Calculated properties

CsLuF4 [R-3m]
functional: GGA-PBEsol
lowest optical phonon at the zone centre (negative if imaginary): 52.14 cm⁻¹

wurtzite GaN [P63mc], -1% uniaxial strain along [0001]
functional: HSE06@PBE
calculated band gap: 3.24 eV
experiment: unstrained GaN (wurtzite, P63mc): band gap = 3.45 eV (298 K)

intermetallic Ag<sub>2</sub>Y [Fd-3m, #227]
functional: PET-OMat-S (machine-learned potential)
longitudinal speed of sound in a polycrystal: 3.392 km/s
transverse speed of sound in a polycrystal: 1.464 km/s
elastic Debye temperature: 176.0 K

strontium titanium manganese oxide (Sr<sub>2</sub>TiMnO<sub>6</sub>) [P4/mmm, #123]
functional: LDA
remark: not the ground state
elastic constant C44: 122.7 GPa
largest spin moment on one atom: 2.500 μB

zirconium tin sulfide (ZrSn<sub>2</sub>S<sub>6</sub>), atomically thin sheet, lattice parameters set to TiSn<sub>2</sub>S<sub>6</sub> values
functional: GGA-PBE
electron affinity: 5.60 eV

intermetallic Mn<sub>3</sub>CoNi<sub>4</sub> [Cmmm, #65]
functional: MEAM (force field)
remark: doubtful: it relaxed to a cell whose proportions differ from the given one's by over 8%
lowest optical phonon at the zone centre (negative if imaginary): 132.0 cm⁻¹

Ba2SnTiO6 [Pmm2], on the lattice of Pb2SnTiO6
functional: GGA-PBE
mean distance to the nearest neighbour: 2.085 Å
mean distance from the Ba site to its 8 nearest neighbours: 2.781 Å

tin copper oxide (SnCuO<sub>2</sub>) [P4/nmm, #129]
functional: rev-vdW-DF2
volume: 16.3 Å³/atom

ordered Ga<sub>0.5</sub>Al<sub>0.5</sub>Sb [R3m, #160], -3% (0001) biaxial strain
functional: PET-OMAD-S+D3(BJ) (machine-learned potential)
energy relative to the unstrained cell: 18.87 meV/atom
mean in-plane stress, positive in tension: -3.707 GPa

InAlPAs [Pmm2], +3.6% shear strain between [100] and [010]
functional: GGA-PBEsol
calculated smallest direct gap: 0.732 eV

AgYSi<sub>2</sub>O<sub>6</sub> [P4/mmm, #123], under 4 GPa
functional: GGA-PBEsol
lattice constant a: 3.554 Å
lattice constant c: 7.210 Å
density: 6.363 g/cm³
mean distance to the nearest neighbour: 1.918 Å
mean distance from the Ag site to its 12 nearest neighbours: 2.594 Å

intermetallic IrCoNiAl<sub>3</sub> [P3m1, #156]
functional: GGA-PBE
density: 8.545 g/cm³
mean distance to the nearest neighbour: 2.511 Å
lattice constant a: 4.150 Å
lattice constant c: 5.093 Å
mean distance from the Ir site to its 8 nearest neighbours: 2.558 Å

TaO2Br [P4/mmm]
functional: GGA-PBEsol
volume: 19.3 Å³/atom

lutetium indium gallium oxide (LuInGa<sub>2</sub>O<sub>6</sub>) [R3, #146], +1.6% (0001) biaxial strain
functional: GGA-PBEsol
strain normal to the (0001) plane: -1.378 %

corundum-type Ga<sub>2</sub>O<sub>3</sub>
functional: LDA
hole mass (harmonic mean over directions): 1.348 m_e

SbNbO<sub>4</sub> [P4/mmm, #123]
functional: SevenNet-0 (machine-learned potential)
volume: 11.6 Å³/atom
experiment: SbNbO4 (Pna21): volume = 13.47 Å³/atom (diffraction)